DFT results

With rigid-ion Morse (force field), we obtain for monoclinic ZnCoO2 (Cm, #8) (-0.75% isotropic strain within the (001) plane) an atomic volume of 12 Å³/atom.

With GGA-PBE, we obtain for monoclinic Al3As2PO12 (C2, #5) an atomic volume of 14 Å³/atom.

Calculations on Al2ZnO4 spinel (Fd-3m, #227) with GGA-PBEsol yield an average electron effective mass of 0.33 m₀.

With SevenNet-0 (machine-learned potential), we obtain for tetragonal SnMg2SiN4 (I-4, #82) a bulk modulus B0 of 139 GPa.

Calculations on monoclinic LiKH2Te2 (Pm, #6) ([001] axis strained uniaxially by -0.8%) with GGA-PBE yield a calculated band gap of 2.3 eV.

With PET-MAD-S 1.6+D3(BJ) (machine-learned potential), we obtain for W2MoS5Se (Cm) (-2% uniaxial strain along [010]) an energy relative to the unstrained structure of 5.108 meV per atom and a uniaxial stress (+ tensile, − compressive) of -4.585 GPa.

With SCAN, we obtain for orthorhombic Sn8PdPt (C222, #21) (remark: doubtful: it includes the strain energy of another functional's geometry) a ΔEf of -0.2 eV per atom.

With MACE-MPA-0 (machine-learned potential), we obtain for full-Heusler AlFe2Ta (Fm-3m, #225) a polycrystalline shear modulus in the Voigt-Reuss-Hill approximation of 123.3 GPa, a Hill Young's modulus EH of 318.1 GPa, a c11 of 398.4 GPa, a c12 of 179.7 GPa, a c44 of 133.6 GPa and a Poisson's ratio from the Hill-averaged bulk and shear moduli of 0.290.

With GGA-PBEsol, we obtain for tetragonal SnZrSr2O6 (I4/m, #87) ([001] axis strained uniaxially by +0.8%) a wavenumber of the lowest-lying optical phonon at the Brillouin zone centre (negative if imaginary) of -71.05 cm-1, an average electronic part of the relative permittivity of 4.377, a direction-averaged n(0) of 2.092 and an extraordinary minus ordinary refractive index of 0.033.

With GGA-PBEsol, we obtain for rhombohedral Ge2SSe (R-3m, #166) (remark: without LO-TO splitting) an ω_max(Γ) of 198 cm-1.

Calculations on tetragonal Ti2CaBaO6 (P4/mmm, #123) (+1.5% biaxial strain in (001), no Poisson relaxation) with HSE06+D3(BJ) yield a calculated minimum direct band gap of 3.484 eV.

With PBEsol+D3, we obtain for tetragonal CaSe2 (I4/mmm, #139) ([001] axis strained uniaxially by +3%) a wavenumber of the lowest-lying optical phonon at the Brillouin zone centre (negative if imaginary) of 25.32 cm-1.

With PBE0@PBE, we obtain for orthorhombic Zr3HfS8 (Amm2, #38) a calculated band gap of 2.4 eV.

With GGA-PBE, we obtain for PtHg2 (Fm-3m) a wavenumber of the lowest-lying optical phonon at the Brillouin zone centre (negative if imaginary) of 80.91 cm-1.

In experiments on FeCo (Pm-3m) at ambient pressure, the volume is 11.66 Å³/atom (diffraction). With GGA-PBEsol, we obtain for cubic FeCo (Pm-3m, #221) (6 GPa) an atomic volume of 11 Å³/atom.

With r2SCAN meta-GGA, we obtain for monoclinic Pt4GeSi3 (Pm, #6) ([010] axis strained uniaxially by +1%) a density of states within about 0.2 eV of the Fermi energy of 0.214 states/eV per atom.

Calculations on TiPtSi (F-43m) with B3LYP yield a calculated minimum direct band gap of 3.010 eV.

Calculations on trigonal NiPdRuSi6 (P3m1, #156) with PW91 yield an atomic volume of 15 Å³/atom.

With PET-OMat-S (machine-learned potential), we obtain for monoclinic Ge5Si7 (Cm, #8) an elastic Debye temperature θD of 456.1 K.

With SevenNet-l3i5 (machine-learned potential), we obtain for trigonal Ti3SrBa2O9 (P-3m1, #164) a ΔEf of -3.1 eV per atom.

With GGA-PBE, we obtain for orthorhombic FeLu2B2C2 (Ibam, #72) a ΔEf of -0.1 eV per atom.

Calculations on rhombohedral Al2Ga3P5 (R3m, #160) with GGA-PBEsol yield a directional harmonic mean hole mass ⟨1/mh*⟩⁻¹ of 0.259 m₀.

Calculations on cubic HgMoTa2 (Fm-3m, #225) with GGA-PBE yield a ΔEf of 0.3 eV per atom.

With GGA-PBEsol, we obtain for Zn2SeTe (R-3m) a ΔEf of -0.3 eV per atom.